{"compound": "NbZrSiGe", "space_group": "Pmmm, #47", "method": "PBEsol", "electronic DOS in a window of about ±0.2 eV centered on the Fermi energy [states/eV per atom]": 0.574, "⟨vF⟩ [10⁵ m/s]": 5.221}
{"compound": "AgSr₅", "space_group": "P4/mmm, #123", "system": "+2% biaxial strain in the (100) plane", "method": "HSE06", "electronic DOS in a window of about ±0.2 eV centered on the Fermi energy [states/eV per atom]": 0.984, "mean in-plane stress σ∥ (positive = tensile) [GPa]": 0.606}
{"compound": "Sn₂WS₄Se₂", "space_group": "C2/m, #12", "method": "LDA", "electronic DOS in a window of about ±0.2 eV centered on the Fermi energy [states/eV per atom]": 0.495}
{"compound": "AlW₂Ta", "space_group": "Fm3̄m, #225", "method": "LDA", "electronic DOS in a window of about ±0.2 eV centered on the Fermi energy [states/eV per atom]": 0.928, "⟨vF⟩ [10⁵ m/s]": 4.331}
{"compound": "LaCo", "space_group": "P63/mmc", "system": "-1% biaxial strain in the (0001) plane", "method": "PBEsol", "electronic DOS in a window of about ±0.2 eV centered on the Fermi energy [states/eV per atom]": 0.727, "⟨vF⟩ [10⁵ m/s]": 3.665, "spin polarisation of the electronic states near the Fermi level [%]": -7.05, "highest spin magnetic moment among all atomic sites [μB]": 0.658, "magnetocrystalline anisotropy energy (positive for an easy axis) [meV per atom]": -0.241, "Ku [MJ/m³]": -1.817}
{"compound": "PbInTe₂", "space_group": "P4/mmm, #123", "system": "on the lattice of InGeTe2", "method": "r2SCAN", "electronic DOS in a window of about ±0.2 eV centered on the Fermi energy [states/eV per atom]": 0.346, "⟨vF⟩ [10⁵ m/s]": 6.679}
{"compound": "V₃S₂Se₄", "space_group": "P3m1, #156", "method": "LDA", "electronic DOS in a window of about ±0.2 eV centered on the Fermi energy [states/eV per atom]": 0.761, "spin polarisation of the electronic states near the Fermi level [%]": -14.54, "highest spin magnetic moment among all atomic sites [μB]": 0.554}
{"compound": "CScMo", "space_group": "P3m1, #156", "method": "r2SCAN", "electronic DOS in a window of about ±0.2 eV centered on the Fermi energy [states/eV per atom]": 0.567}
{"compound": "Mo₂Si", "space_group": "P3̄1m, #162", "system": "+1.5% biaxial strain in the (0001) plane, other dimensions held", "method": "r2SCAN", "electronic DOS in a window of about ±0.2 eV centered on the Fermi energy [states/eV per atom]": 0.443, "strain energy Es [meV per atom]": 7.570, "mean in-plane stress σ∥ (positive = tensile) [GPa]": 4.681}
{"compound": "MgCdSn2O4", "space_group": "Cmmm", "method": "r2SCAN", "electronic DOS in a window of about ±0.2 eV centered on the Fermi energy [states/eV per atom]": 0.150}
{"compound": "In₃Ni₄Y₂", "space_group": "P3̄m1, #164", "method": "HSE06", "electronic DOS in a window of about ±0.2 eV centered on the Fermi energy [states/eV per atom]": 0.368}
{"compound": "L12 PtFe₃", "space_group": "Pm3̄m, #221", "system": "+0.5% biaxial strain in the (111) plane", "method": "LDA", "electronic DOS in a window of about ±0.2 eV centered on the Fermi energy [states/eV per atom]": 1.341, "⟨vF⟩ [10⁵ m/s]": 2.803, "spin polarisation of the electronic states near the Fermi level [%]": -30.01, "highest spin magnetic moment among all atomic sites [μB]": 2.567, "expt.": "unstrained PtFe3 (Pm-3m): ordered moment = 2.7 μB (for Fe)"}